DFT results

Within PW91, W4Mo(0001) in R-3m, rhombohedral (13.7 Å thick film) (remark: doubtful: it includes the strain energy of another functional's geometry) is found to have a surface energy γ of 3.43 J/m^2.

Within r²SCAN, PtPdGeSi(100) in Pmn21, orthorhombic (7.2 Å thick film) is found to have a density of states within about 0.2 eV of the Fermi energy of 0.371 states/eV per atom.

A15 Nb3In was studied in PW91, where its volume equals 18.9 A^3/atom. In the lab, Nb3In (Pm-3n) shows a volume of 18.64 Å³/atom (diffraction).

Within WC, Mg2SnS3(10-10) in P-3m1, trigonal (9.8 Å thick film) is found to have an IP of 4.13 eV.

Within HSE06@PBE, wurtzite cadmium telluride(11-20) (11.7 Å thick film) is found to have a theoretical electronic band gap of 2.03 eV. Measurements on CdTe (P63mc) find a band gap of 1.47 eV (film, UV-Vis absorption).

Va_S^0 in a sheet of H2Al2SO3 (calculated in a cell of 32 atoms) was studied in GGA-PBEsol, where its vertical height h between the lowest and highest atoms equals 5.731 angstrom, its mean outward displacement of first-shell atoms from the defect site equals -1.411 angstrom and its largest host-atom relaxation distance equals 1.588 angstrom.

Within LDA, C_N (site 1 of 2) in boron nitride in P-6m2, hexagonal (substituted fraction x = 1/18) is found to have a max. atomic spin moment ms of 0.491 μ_B.

YSc3AlInN6 in Pmm2, orthorhombic was studied in RPBE (remark: doubtful: it includes the strain energy of another functional's geometry), where its formation energy referenced to the Pmm2 phases of YSc3In2N6 and YSc3Al2N6 equals 40.97 meV per atom.

Within SevenNet-l3i5+D3(BJ) (machine-learned potential), W2MoS6 in Cm, monoclinic is found to have a volume of 17.3 A^3/atom.

Within GGA-PBE, PdNiSi2(001) in P21, monoclinic (9.3 Å thick film) is found to have a work function Φ of 4.52 eV.

Within GGA-PBE, CaF2-type cobalt disilicide(111) (9.3 Å thick film) is found to have an average nearest-neighbour interatomic distance of 2.314 angstrom, a slab thickness between the outermost nuclei of 7.695 angstrom and a shortest interatomic distance of 2.298 angstrom.

Within GGA-PBE, Ta2NbC3(001) in Immm, orthorhombic (9.5 Å thick film) is found to have a density of states within about 0.2 eV of the Fermi energy of 0.407 states/eV per atom.

Cu3Pt(111) in Pm-3m, cubic (8.5 Å thick film) was studied in GGA-PBE (remark: doubtful: it includes the strain energy of another functional's geometry), where its surface energy γ equals 1.33 J/m^2.

A sheet of Ga2SeS in R3m (4 layers) was studied in PBE+D3(BJ) (remark: doubtful), where its electron affinity equals 4.73 eV.

Within HSE06@PBE, the (100) surface of GeSiN2O in P21 (9.6 Å film) is found to have a theoretical electronic band gap of 4.41 eV.

Within GGA-PBE, a (010)-oriented film of TaNb (t_film ≈ 14 Å, surface ∥ parent {110}_cubic, outermost Nb → Ti) is found to have a density of states within about 0.2 eV of the Fermi energy of 1.510 states/eV per atom.

Pb2CGe in R3m, rhombohedral was studied in PET-OMat-S (machine-learned potential), where its shear modulus (VRH average) equals 16.09 GPa, its aggregate Young's modulus Y (VRH) equals 43.10 GPa, its single-crystal elastic constant C11 equals 62.58 GPa, its single-crystal elastic constant C12 equals 32.55 GPa, its single-crystal elastic constant C13 equals 35.52 GPa and its single-crystal elastic constant C33 equals 72.20 GPa.

Within GGA-PBE, Ni_Mn in rhodochrosite (manganese carbonate) (substituted fraction x = 1/8) is found to have a total spin magnetic moment of the cell of 2.999 μ_B and a max. atomic spin moment ms of 4.499 μ_B.

Within r²SCAN, a neutral Ga vacancy (next to 3 As and 1 Sb) in Ga3Al3As5Sb in P3m1 (48-atom cell) is found to have a mean outward displacement of first-shell atoms from the defect site of -0.229 angstrom and a largest host-atom relaxation distance of 0.477 angstrom.

N_B^0 in BC2N in Pmm2, orthorhombic (calculated in a cell of 32 atoms) was studied in GGA-PBEsol (remark: doubtful), where its max. atomic spin moment ms equals 0.678 μ_B.

PbSi2 in P3m1 was studied in GGA-PBE, where its density of states within about 0.2 eV of the Fermi energy equals 0.096 states/eV per atom.

Within PET-OMAD-S (machine-learned potential), the (10-10) surface of Mg2Sc in P63/mmc (5.5 Å film) is found to have a surface energy γ of 0.83 J/m^2.

rock-salt rubidium bromide(001) (13.6 Å thick film) was studied in SCAN, where its electron affinity equals 1.18 eV.

Co3Pd2(001) in C2/m, monoclinic (8.2 Å thick film) was studied in GGA-PBEsol, where its average nearest-neighbour interatomic distance equals 2.442 angstrom, its slab thickness between the outermost nuclei equals 7.268 angstrom and its shortest interatomic distance equals 2.391 angstrom.

Zr2TiN3 in Immm, orthorhombic was studied in r²SCAN, where its density of states within about 0.4 eV of the Fermi energy equals 0.394 states/eV per atom.

Within LDA, Ge_P in CdZnPF in P-6m2, hexagonal (substituted fraction x = 1/8) is found to have a lattice parameter along the a axis of 4.046 angstrom, a unit-cell parameter c of 5.048 angstrom, a mean distance between the dopant and its 5 nearest neighbours of 2.462 angstrom and a relative change in volume per atom of 1.064 %.

Within PET-OMat-S (machine-learned potential), γ-tellurium dioxide(001) in P212121, orthorhombic (17.6 Å thick film) is found to have a surface energy γ of 0.45 J/m^2.

A (0001)-oriented film of CaMg2Sb2 (roughly 8 Å in thickness, outermost Mg sites occupied by Pb) was studied in GGA-PBEsol (remark: doubtful: the gap is so narrow that the bands may be crossed or inverted), where its theoretical minimum vertical band gap equals 0.137 eV.

S_Se in 2H-tungsten diselenide (substituted fraction x = 1/16) was studied in PBE+D3(BJ), where its substitution energy E_sub equals -0.59 eV.

Sb_Si (site 4 of 4) in MoSi4C5 in P3m1, trigonal (substituted fraction x = 1/16) was studied in revTPSS, where its density of states within about 0.4 eV of the Fermi energy equals 0.225 states/eV per atom.

Within HSE, Va_Se^0 (site 2 of 4) in InGa3Se4 in P3m1, trigonal (calculated in a cell of 32 atoms) is found to have a theoretical energy gap between occupied and unoccupied states of 0.683 eV.

Within LDA, Ni2GeSi in Pmc21, orthorhombic (remark: doubtful: it includes the strain energy of another functional's geometry) is found to have an E_f of -0.40 eV atom⁻¹.